Simulation summary

Calculations on CoPd2Cu (R-3m) with r2SCAN yield a mean atomic volume of 13.3 Å³ per atom.
Calculations on intermetallic PaCu2Sn (P63/mmc) with r2SCAN yield a mean atomic volume of 18.8 Å³ per atom.
Calculations on intermetallic NiIr2Zn4 (I4/mmm) with r2SCAN yield a mean atomic volume of 14.3 Å³ per atom.
Calculations on Ca3P4Si (Pnma) with r2SCAN yield a mean atomic volume of 21.8 Å³ per atom.
With r2SCAN, we obtain for LaNi3Si (P4mm) a mean atomic volume of 15.8 Å³ per atom.
With r2SCAN, we obtain for Cs2LiAgF4 (I-4) a mean atomic volume of 19.4 Å³ per atom.
Calculations on intermetallic Sc4Ni5Al (P4/mmm) with r2SCAN yield a mean atomic volume of 14.8 Å³ per atom.
With r2SCAN+rVV10, we obtain for Sr2CePaAs4 (strontium cerium protactinium arsenide) (P2/m) a mean atomic volume of 28.4 Å³ per atom.
With r2SCAN, we obtain for Pr3Sn (Pm-3m) a mean atomic volume of 31.1 Å³ per atom. In experiments on it, the volume is 31.06 Å³/atom (diffraction).
Calculations on Ag2CeLaO2Se2 (P4mm) with r2SCAN yield a mean atomic volume of 19.9 Å³ per atom.
Calculations on C2H6CdO6 (P21/c) with r2SCAN+rVV10 yield a mean atomic volume of 10.3 Å³ per atom.
Calculations on C4CsF9O3S (P21) with r2SCAN+rVV10 yield a mean atomic volume of 14.0 Å³ per atom. When it is measured, the volume is 14.69 Å³/atom (173 K, diffraction).
With r2SCAN, we obtain for Nb2Ni3Ge (P63/mmc) a mean atomic volume of 13.3 Å³ per atom.
Calculations on SrAgTe2 (strontium silver telluride) (I4/mmm) with r2SCAN+rVV10 yield a mean atomic volume of 28.9 Å³ per atom.
Calculations on intermetallic Li2AuIn (F-43m) with r2SCAN yield a mean atomic volume of 17.0 Å³ per atom. Measurements on it find a volume of 16.90 Å³/atom (diffraction).
With r2SCAN, we obtain for LiCuMgS2 (lithium copper magnesium sulfide) (Pccm) a mean atomic volume of 19.2 Å³ per atom.
With r2SCAN, we obtain for intermetallic Sc8PtGa2 (C2/m) a mean atomic volume of 21.6 Å³ per atom.
With r2SCAN, we obtain for NiPd4Au3 (I4/mmm) a mean atomic volume of 15.5 Å³ per atom.
With r2SCAN+rVV10, we obtain for LaZn3As3 (lanthanum zinc arsenide) (P63/m) a mean atomic volume of 24.4 Å³ per atom. Experimentally, LaZn3As3 (Pnma) has a volume of 21.41 Å³/atom (296 K, diffraction).
With r2SCAN, we obtain for intermetallic Y4Pt5Cu (C2/m) a mean atomic volume of 20.2 Å³ per atom.
With r2SCAN, we obtain for Ti2Ta3Rh (C2/m) a mean atomic volume of 16.7 Å³ per atom.
Calculations on Nb2PdTe5 (niobium palladium telluride) (C2/m) with r2SCAN+rVV10 yield a mean atomic volume of 25.7 Å³ per atom.
Calculations on Ti5MnFe6 (Immm) with r2SCAN yield a mean atomic volume of 13.4 Å³ per atom.
With r2SCAN, we obtain for Pt5ZnP (platinum zinc phosphide) (P4/mmm) a mean atomic volume of 15.0 Å³ per atom.